crystal; space group; system; measured; method; remark; cell volume per atom [Å3/atom]
AuAgTe4; P2/c, monoclinic; -; volume 27.81 Å³/atom (diffraction); DFT-PBEsol; -; 26.9
Tl2CrMnCl6; P4/mmm, tetragonal; -1% [100] uniaxial strain; -; DFT-PBE; -; 25.1
GaInN2; R-3m, rhombohedral; -; -; DFT-PBEsol; -; 11.0
NiWO4; P2/c, monoclinic; -; volume 10.65 Å³/atom (diffraction); DFT-PBEsol; not the ground state; 10.4
cubic PbTiO3; Pm-3m; started as Pm-3m; PbTiO3 (P4mm): volume 12.62 Å³/atom (298 K, diffraction); SevenNet-0 (machine-learned potential); -; 12.5
KYHf2O6; P4/mmm, tetragonal; -; -; DFT-PBEsol; -; 13.2
Zr2Pt3Se10; P-3m1, trigonal; -; -; GFN1-xTB (tight binding); doubtful: it relaxed to a cell whose proportions differ from the given one's by over 8%; 20.7
BAlAsSb; P3m1, trigonal; -; -; SevenNet-l3i5 (machine-learned potential); -; 21.2
SnWO5; I4mm, tetragonal; pressurized to 6 GPa; -; DFT (LDA); -; 17.3
PbSi5Ge6; Cm, monoclinic; -; -; DFT-PBE; -; 23.4
In2Ga2Sb3As; Pmm2, orthorhombic; -; -; PET-MAD-S 1.6 (machine-learned potential); -; 30.2
Fe2NiV6O18; P-1, triclinic; -; -; PBE+U; -; 11.8
InGaPAs; R3m, rhombohedral; (0001) in-plane biaxial strain of +3.6%; -; DFT (r2SCAN); -; 25.6
AlF3; Pm-3m, cubic; (111) in-plane biaxial strain of +0.75%; unstrained AlF3 (R-3c): volume 10.90 Å³/atom (diffraction); MACE-MPA-0 (machine-learned potential); -; 12.2
Cd3MgSn2O8; Pm, monoclinic; (100) in-plane biaxial strain of +1%; -; DFT-PBEsol; -; 12.4
Ta4NbW3C4; Pm; -; -; DFT (r2SCAN); -; 13.3
Mg3CuO4; Pm-3m; -; -; DFT (LDA); -; 9.0
AuHg; P63/mmc, hexagonal; -; -; DFT-PBE; -; 24.0
GeSnO4; Cmmm, orthorhombic; -1.5% [010] uniaxial strain; -; DFT-PBEsol; -; 10.7
SiSn; R-3m, rhombohedral; (11-20) in-plane biaxial strain of -1%; -; PET-OMat-S (machine-learned potential); -; 27.5
CaCuV4O12; P-1, triclinic; (001) in-plane biaxial strain of +0.75%; -; PET-OMat-S (machine-learned potential); -; 14.3
ZrGeO4; P321, trigonal; pressurized to 0.5 GPa; ZrGeO4 (I41/a) at ambient pressure: volume 10.41 Å³/atom (diffraction); DFT-PBEsol; -; 21.0
Li2NbBiO6; R-3, rhombohedral; (0001) in-plane biaxial strain of +1.6%; -; PET-OMat-S+D3(BJ) (machine-learned potential); -; 11.6
Si3Ge2Sn; P3m1, trigonal; -; -; DFT (r2SCAN); -; 23.2